First-principles data

Compound  Symmetry  System  Theory  Remark  Result  experiment
C15 HfFe₂  -  -  DFT-PBEsol  -  electronic density of states near the Fermi level (within about 0.4 eV) 0.823 states/eV per atom; spin polarization near EF -8.14 %; highest spin magnetic moment among all atomic sites 1.872 μ_B  -
hexagonal Li₃Bi(10-11) surface  P6₃/mmc  11.2 Å film  GLLB-SC  -  calculated VBM–CBM gap 1.56 eV  bulk Li3Bi (Fm-3m): band gap 0.7 eV (thermal gap)
tetragonal CaZnBiF(1 0 0) surface  P4/nmm  6.3 Å film  DFT (r2SCAN)  doubtful  work function 2.80 eV  -
monoclinic BiAsSb₂S₆  Cm  -  DFT (LDA)  doubtful: it relaxed to a cell whose proportions differ from the given one's by over 8%  Hill shear modulus 16.37 GPa; Hill-averaged Young's modulus 42.03 GPa; highest Gamma-point phonon wavenumber of the calculated cell 319.4 cm-1; ΔH_mix relative to BiSbS₃ (C2/m) and AsSbS₃ (C2/m) 7.021 meV/atom; Poisson's ratio from the Hill-averaged bulk and shear moduli 0.284  -
monoclinic Ru₃Co₄(1 0 0) surface  C2/m  4.1 Å film  DFT (LDA)  -  average nearest-neighbor distance 2.351 Å; extent of the slab's atomic coordinates along the surface normal 3.160 Å; shortest interatomic distance d_min 2.333 Å  -
CsCl-type TiCo  -  -  DFT-PBE  doubtful  V/N 13.1 Å³/atom  -
rhombohedral In₄Te₃  R-3m  -  DFT-PBEsol  -  electronic density of states near the Fermi level (within about 0.2 eV) 0.481 states/eV per atom  -
cuprite (Cu₂O)  -  neutral oxygen vacancy, 24-atom cell  DFT (r2SCAN)  -  mean outward relaxation of the nearest neighbours around the defect -0.330 Å; maximum change in position of a host atom 0.330 Å  -
GaAlNP  Pmm2  Si substituting for N, 25% Si  DFT-PBEsol  doubtful: the average over energy may be far from the value at the Fermi level itself, and can even change the other way  electronic density of states near the Fermi level (within about 0.4 eV) 0.173 states/eV per atom  -
PdPtGe2  Pmn21  (100) surface, 5.5 Å film  DFT-PBEsol  -  electronic density of states near the Fermi level (within about 0.2 eV) 0.471 states/eV per atom  -
alpha-SnO  P4/nmm  free-standing 2D crystal, 2 layers  PBE+D3(BJ)  -  electron affinity 3.49 eV  SnO (P4/nmm): electron affinity 3.8 eV (printed film about 4 nm thick, UPS)
Nb4C2PS  P-6m2  (11-20) surface, 8.3 Å film  DFT-PBE  -  work function 4.12 eV  -
HfZrZn  -  thin (110)-oriented layer, about 9 Å thick, with Mg for the outermost Zn  DFT-PBEsol  -  average nearest-neighbor distance 2.845 Å; geometric thickness (center to center of the outermost atoms) 8.808 Å; substituent–host NN distance in the slab 3.063 Å  -
monoclinic Co₁₀Ag₃Pd  Pm  -  DFT-PBE  -  E_form 0.23 eV per atom  -
AlCu  P4/mmm  -  DFT (r2SCAN)  doubtful: the cell and its end members may not have kept one structure  mixing energy relative to Cu and Al in the Fm-3m structure -172.5 meV/atom  -
trigonal PtSeTe  P3m1  arsenic incorporated on the selenium sublattice, 1 in 9  PET-OMat-S (machine-learned potential)  doubtful: it includes the strain energy of another functional's geometry  energy of substitution 0.27 eV  -
monoclinic ordered In₀.₇₅Ga₀.₂₅Te  Pm  -  PBE+D3(BJ)  -  V/N 33.4 Å³/atom  -
monoclinic B₂NAs  Pm  silicon incorporated on the boron sublattice (site 6 of 6), 16.7% Si  DFT (r2SCAN)  -  mean dopant–neighbour distance over the 4 closest atoms 2.529 Å; relative change in volume per atom 31.52 %  -
rhombohedral CdCl₂  R-3m  free-standing 2D crystal, 3 layers  DFT (LDA)  -  valence band maximum below the vacuum level 8.10 eV  -
SnS2  Fd-3m  (001) surface, 10.4 Å film  HSE06@PBE  -  electron affinity 4.78 eV  SnS2 (2H polytype, hexagonal layered, P-3m1): electron affinity 4.16 eV (single crystal, (001) face, 300 K, IPES and XPS secondary electron cut-off)
CdMgAl4O8  F-43m  -  SevenNet-0 (machine-learned potential)  -  Poisson's ratio from the Hill-averaged bulk and shear moduli 0.330; vL (polycrystal) 7.878 km s⁻¹; vt (polycrystal) 3.966 km s⁻¹; Debye temperature from elastic constants 608.4 K  -
2H-MoS₂  -  neutral sulfur interstitial, 24-atom cell  DFT (r2SCAN)  doubtful: the cells may differ in a second way, such as a distortion that only some of them made, so their differences needn't come from the stated change  calculated widest DOS gap near the Fermi level EF 0.545 eV; calculated E_gap (HOMO-LUMO) 0.545 eV  -
tetragonal ordered Hf₀.₂₅Zr₀.₇₅O₂  I-42m  tantalum incorporated on the zirconium sublattice (site 1 of 2), 1 in 12  r2SCAN+D3(BJ)  doubtful: differences from other cells or methods may come from unequal k-meshes, smearings or other settings  highest spin magnetic moment among all atomic sites 0.374 μ_B  -
tetragonal Bi₂O₂Se(1 0 1) surface  I4/mmm  3.7 Å film  HSE06@PBE  -  electron affinity 3.17 eV  -
tetragonal BaCu₃Ga₄  P4/mmm  neutral barium interstitial, 32-atom cell  DFT-PBE  -  electronic density of states near the Fermi level (within about 0.4 eV) 0.361 states/eV per atom  -
trigonal ordered Mg₀.₅Cd₀.₅S₀.₅Se₀.₅  P3m1  -  DFT-PBEsol  -  V/N 25.3 Å³/atom  -
ordered In₀.₅Ga₀.₅N  -  thin (11-20)-oriented layer, about 8 Å thick (on the ordered crystal's own axes)  PBE0@PBE  -  electron affinity 4.13 eV  -
orthorhombic Fe₄Ni(0 1 0) surface  Fmmm  7.8 Å film  DFT-PBEsol  -  net magnetic moment μ 2.14 Bohr magnetons per atom  -
rhombohedral ordered Cd₀.₅Zn₀.₅S(11-20) surface  R3m  7.9 Å film  Stillinger-Weber (force field)  -  surface energy per unit area 1.01 J/m^2  -
tetragonal scheelite BiVO4  I41/a  (001) surface, 5.8 Å film  DFT (r2SCAN)  doubtful  shortest interatomic distance d_min 1.657 Å  -
monoclinic TaW₂N₃  Pm  -  SCAN  -  electronic density of states near the Fermi level (within about 0.4 eV) 0.450 states/eV per atom  -
CrMnB8  C2/m  (100) surface, 8.1 Å film  MACE-MPA-0 (machine-learned potential)  -  surface energy per unit area 3.55 J/m^2  -